{"compound": "Cs2In2Al", "space_group": "Immm", "method": "r2SCAN+rVV10", "formation enthalpy [eV per atom]": -0.23}
{"compound": "CsTi2W8Si20N40", "space_group": "Pm", "method": "DFT-r2SCAN", "remark": "the magnetic order is undecided", "largest site-resolved magnetic moment [μ_B]": 0.09, "Js [T]": 0.01, "absolute spin polarisation at the Fermi level [%]": 0.00}
{"compound": "Cs2CuSc3Se6", "space_group": "P321", "method": "DFT-HSE06", "theoretical direct band gap [eV]": 2.62}
{"compound": "Ba4InAs3Te", "space_group": "Pbam", "system": "neutral missing Te atom (V_Te)", "method": "r2SCAN+rVV10", "change in total supercell magnetisation on introducing a vacancy [μ_B]": 0.92}
{"compound": "MoNiPd", "space_group": "Pmmn", "system": "neutral missing Ni atom (V_Ni)", "method": "DFT-r2SCAN", "change in total supercell magnetisation on introducing a vacancy [μ_B]": 0.00}
{"compound": "NaLiMg4GaAlTe8", "space_group": "P-42m", "method": "r2SCAN+rVV10", "bulk modulus B0 [GPa]": 34}
{"compound": "Ta3Se", "space_group": "P4/nmm", "method": "r2SCAN+rVV10", "crystal density [g/cm3]": 13.80, "energy above the convex hull of competing phases [meV/atom]": -7, "cohesion energy [eV per atom]": 7.34, "D(EF) [per eV per atom]": 0.61}
{"compound": "Ti2BiO", "space_group": "Cmmm", "method": "DFT-r2SCAN", "average surface energy of the equilibrium crystal shape [J m-2]": 0.42, "surface area fraction of the dominant form on the equilibrium crystal shape [%]": 67, "Wulff shape flatness": 4.16, "elongation of the Wulff polyhedron": 1.07, "Wulff shape sphericity Ψ": 0.66, "formation energy E_f of 5 nm NPs [eV per atom]": -1.328}
{"compound": "sodium potassium niobate", "space_group": "Amm2", "lab value": "K0.5Na0.5NbO3 (alloy, Amm2): Young's modulus 102 GPa (298 K, poled ceramic, constant field); KNaNb2O6 (alloy, Amm2): shear modulus 54.6 GPa (ultrasonic interferometry at 2.7-10.8 GPa)", "method": "DFT-r2SCAN", "rigidity modulus [GPa]": 50, "E [GPa]": 135}
{"compound": "Ca2SnTe3", "space_group": "P-3m1", "system": "(01-14) surface", "method": "r2SCAN+rVV10", "E_surf [J m-2]": 0.42}
{"compound": "Rb2MgCl4", "space_group": "I4/mmm", "method": "DFT-HSE06", "theoretical E_gap [eV]": 6.16}
{"compound": "Ca3CdZnAs2S2", "space_group": "R3m", "method": "DFT-HSE06", "theoretical direct band gap [eV]": 1.76, "theoretical band gap in the presence of spin-orbit coupling [eV]": 1.51}
{"compound": "(0001)-oriented Ho2ScHfRe6Os2 surface", "space_group": "P3m1", "method": "DFT-PBEsol", "E_surf [J m-2]": 2.62}
{"compound": "(10-14)-oriented Mg6Zn7GaTe7Se7 surface", "space_group": "R3", "method": "DFT-r2SCAN", "remark": "may be polar", "E_surf [J m-2]": 0.54}
{"compound": "(010)-oriented lanthanum tantalate surface", "space_group": "C2/c", "system": "against: InP", "method": "HSE06, as a correction to r2SCAN", "HSE06-calculated ionization energy (IE) [eV]": 7.91, "depth of the HSE06 conduction band minimum below the vacuum level [eV]": 2.26}
{"compound": "alpha-GeTe", "space_group": "R3m", "lab value": "GeTe (Fm-3m): volume 26.81 Å³/atom (diffraction)", "method": "vdW-DF3-opt2", "volume per atom [Å3/atom]": 27.4}